DFT results

formula  symmetry  case  functional  remark  result  measured
Ca2TiSnO6  P4/mmm  -  r2SCAN  -  average volume per atom 12.3 Å³ per atom  -
CsAgF2  P4/mmm  -  HSE06@PBE  -  calculated E_gap 3.38 eV  -
Cu  -  at 9 GPa  PBE  -  density of electronic states g(E) within roughly 0.2 eV on either side of the Fermi level 0.294 states/eV per atom; average Fermi velocity 11.05 10⁵ m/s; ΔH relative to the hexagonal close-packed structure -9.790 meV atom⁻¹  -
ZnMgHg2S4  No. 156  ordered P3m1 structure with 10% unlike-atom pairs  PET-MAD-S 1.6+D3(BJ) (machine-learned potential)  -  average volume per atom 23.1 Å³ per atom  -
monoclinic GeP  No. 12  -  rVV10  -  ΔH_f -0.02 eV/atom  formation enthalpy -21 kJ/mol (298.15 K)
ordered Mg0.5Zn0.5O  No. 31  (001) in-plane biaxial strain of -1%  PBEsol  -  hole effective mass (harmonic mean over directions) 0.839 m₀; elastic strain energy 1.638 meV atom⁻¹; avg. in-plane stress (+ = tension) -2.073 GPa  -
Bi2O2Se  No. 139  at 1.5 GPa  r2SCAN+D3(BJ)  -  effective mass of electrons 0.18 m₀  Bi2O2Se (I4/mmm) at ambient pressure: electron mass 0.37 m_e (along c)
MoCrNb  No. 156  -  MACE-MPA-0 (machine-learned potential)  -  Hill-averaged shear modulus G_H 62.27 GPa; Young's modulus (Voigt–Reuss–Hill average) 172.2 GPa; elastic stiffness constant C11 305.4 GPa; elastic stiffness constant C12 206.2 GPa; elastic stiffness constant C13 205.9 GPa; elastic stiffness constant C33 349.4 GPa  -
orthorhombic SnCd2O4  -  -  PBEsol  doubtful: it includes the strain energy of another functional's geometry  ΔH_f -1.43 eV/atom  -
Zn5Hg2CdTe8  No. 6  -  PET-OMat-S (machine-learned potential)  -  average volume per atom 32.1 Å³ per atom  -
Zr4NbN5  No. 71  -  r2SCAN  -  ΔH_f -1.82 eV/atom  -
MoCr7N8  No. 8  -  PW91  doubtful  density of electronic states g(E) within roughly 0.4 eV on either side of the Fermi level 0.635 states/eV per atom  -
NbTiSi2  No. 166  -  SevenNet-l3i5 (machine-learned potential)  doubtful: it relaxed to a cell whose proportions differ from the given one's by over 8%  average volume per atom 16.9 Å³ per atom  -
FeMn3Si4  No. 146  -  PBEsol  -  density of electronic states g(E) within roughly 0.2 eV on either side of the Fermi level 0.761 states/eV per atom; spin polarization near E_F -42.69 %; largest atomic spin magnetic moment 0.808 Bohr magnetons  -
Cu6TeSe5  No. 156  (0001)-plane biaxial strain: +2%, cell clamped out of plane  PBE  -  elastic strain energy 5.480 meV atom⁻¹; avg. in-plane stress (+ = tension) 2.377 GPa  -
TaFeO2Se2  No. 10  +0.75% uniaxial deformation along [001]  AM05  -  net spin moment 0.00 μ_B/atom  -
6H-ZnS  P63mc  started as P63mc (form 1)  Stillinger-Weber (force field)  -  average volume per atom 19.7 Å³ per atom  ZnS (16-layer polytype, P63mc): volume 19.78 Å³/atom (diffraction)
Rh2Sr  No. 227  -  PET-OMat-S (machine-learned potential)  -  average volume per atom 19.5 Å³ per atom  -
NbMo3S3Se2Te3  Pm  +2.25% uniaxial strain along [100]  PBE+D3(BJ)  -  lattice parameter a 5.898 Å; lattice constant b 3.256 Å; lattice parameter c 13.10 Å; ρ 6.724 g/cc; mean nearest-neighbour (NN) spacing 2.516 Å; shortest center-to-vertex distance in the Se coordination polyhedron 2.522 Å  -
In3P2Sb  No. 119  -  PBEsol  without LO-TO splitting  highest phonon wavenumber at q = 0 (without LO–TO splitting) 299 cm-1  In3P2Sb (alloy, F-43m): highest zone-centre phonon 295 cm⁻¹ (film, room-temperature Raman scattering)
AgPtW6  No. 200  -  PET-OMat-S (machine-learned potential)  -  average volume per atom 16.2 Å³ per atom  -
anatase (TiO2)  -  at 6 GPa  GFN1-xTB (tight binding)  -  average volume per atom 9.7 Å³ per atom  TiO2 (I41/amd) at ambient pressure: volume 11.37 Å³/atom (298 K, diffraction)
ordered AlP0.5As0.5  No. 31  -  r2SCAN  -  ΔH_f -0.69 eV/atom  -
CoPt2NiAl4  I4mm  -  SevenNet-l3i5 (machine-learned potential)  -  ΔH_f -0.81 eV/atom  -